Simulation summary

Compound & Space group & Case & measured & Theory & Remark & Mean atomic volume [Å³ per atom] \\
\hline
Ca4GaTaO8 & Cmmm & - & - & r2SCAN & - & 12.8 \\
Cr4Ru & I4/m & -2% biaxial strain in the (100) plane & - & PBEsol & - & 11.4 \\
PtS & P4_2/m & - & PtS (P42/mmc): volume = 18.36 Å³/atom (diffraction) & r2SCAN & - & 17.2 \\
Ti2Co2Cu2GaAl & P-4m2 & - & - & r2SCAN & - & 12.7 \\
Ba2CaCu2Tl2O8 & I4/mmm & P = 8 GPa & Ba2CaCu2Tl2O8 (I4/mmm) at ambient pressure: volume = 14.52 Å³/atom (diffraction) & r2SCAN & - & 13.8 \\
YGaF6 & Fm-3m & - & - & LDA & - & 16.1 \\
Ga6AlAsSb6 & R3m & -1% biaxial strain in the (0001) plane & - & PBEsol & - & 27.4 \\
Sn5S2SeTe2 & R-3m & P = 8 GPa & - & PBEsol & - & 24.0 \\
UAuCu4 & F-43m & - & - & PBEsol & - & 14.4 \\
Pb4Cd2Te5Se & C2/m & -1% biaxial strain parallel to (001) & - & SevenNet-l3i5 (machine-learned potential) & - & 32.0 \\
C10H4Br4N2 & Cc & P = 4 GPa & C10H4Br4N2 (Cc) at ambient pressure: volume = 15.21 Å³/atom (110 K, diffraction) & HSE06+D3(BJ) & - & 12.5 \\
SnSe2 & R-3m & - & SnSe2 (P-3m1): volume = 25.73 Å³/atom (diffraction) & HSE06+D3 & - & 27.2 \\
ScSn2TaO6 & Fm-3m & - & - & SCAN+rVV10 & - & 13.2 \\
K5CuSb2 & R-3m & - & - & r2SCAN & - & 35.8 \\
LaRuSbO6 & P312 & - & - & PBE0 & - & 13.8 \\
Cr3MnSe8 & R-3m & -4.5% biaxial strain parallel to (0001) & - & r2SCAN+rVV10 & - & 20.3 \\
PbSnSTe & P4/mmm & - & - & PBEsol & - & 28.7 \\
Pd5PbGe & P4/mmm & - & - & HSE06 & - & 16.5 \\
Ca2PtRhSi2 & P2_1/m & -0.75% biaxial strain parallel to (001) & - & PBEsol & - & 19.1 \\
RuCo2NiGe2 & P3m1 & - & - & PET-OMat-S (machine-learned potential) & - & 12.3 \\
Ni5Au3 & Cmmm & - & - & HSE06 & doubtful: the cell isn't fully relaxed & 14.2 \\
Ti2Pd2GaSb & Ama2 & P = 5 GPa & - & PBEsol & - & 17.6 \\
Sn7S5Se2 & C2/m & - & - & r2SCAN+rVV10 & - & 24.9 \\
Ni3Sb & Pm-3m & - & Ni3Sb (Pmmn): volume = 13.02 Å³/atom (diffraction) & r2SCAN & - & 12.6 \\